Simulation summary

cadmium dichloride (CdCl2) (R-3m, no. 166) | rSCAN | calculated bandgap energy 4.0 eV; vs measured: band gap = 6.4 eV (single crystal, near-normal-incidence reflectance)
Ru2NbTa (P4/mmm, no. 123), W_Ta, on 1 of 8 sublattice sites | PBE | lattice parameter a 3.049 angstrom | unit-cell edge length c 6.896 angstrom | mean dopant-site bond length (CN = 8) 2.667 angstrom | relative change in mean atomic volume -0.287 %
SnIn7Au4 (P-43m, no. 215), Hg_In (site 1 of 3), on 1 of 14 sublattice sites | PBE | N(E) within ~0.4 eV of E_F 0.352 states/eV per atom
ZrGa3 (I4/mmm) | WC | calculated bandgap energy 0.0 eV
β-Ga2Se3 (Cc), neutral Se vacancy (site 1 of 3), 30-atom cell | PBE0@PBE | calculated largest energy gap near the Fermi level 3.009 eV | calculated energy of the lowest unoccupied state relative to the highest occupied state 3.009 eV; vs measured: undoped Ga2Se3 (β, Cc): band gap = 1.98 eV (300 K, indirect, optical absorption)
VZrHfSe6, 2D sheet | PBEsol | workfunction 5.5 eV
1T-Sc2CCl2 (P-3m1), sheet, 3 layers | HSEsol | E_vac − E_CBM 4.8 eV
HfZrZn (I4mm), (110) surface, 9.1 Å film | PBEsol | N(E) within ~0.2 eV of E_F 1.052 states/eV per atom
TaAsCl (R3m) | revPBE | N(E) within ~0.2 eV of E_F 0.509 states/eV per atom | avg. Fermi velocity v_F 3.806 10⁵ m/s
ilmenite lithium metaniobate, (0001) surface, slab thickness = 14.2 Å | PBEsol | surface energy σ 0.3 J/m^2
Pt3HfS3Se5 (Pm, no. 6) | LDA | calculated E_g^dir 0.618 eV
tin(IV) oxide (SnO2) (P3221, no. 154), (0001) surface, slab thickness = 10.4 Å | LDA | valence band maximum below the vacuum level 7.6 eV; vs measured: SnO2 (P42/mnm): ionisation energy = 7.9 eV (valence band maximum relative to vacuum)